Simulation summary

formula; space group; method; theoretical E_gap [eV]; lab value
chalcopyrite AgAlSe2; I-42d; HSEsol; 2.13; band gap = 2.5 eV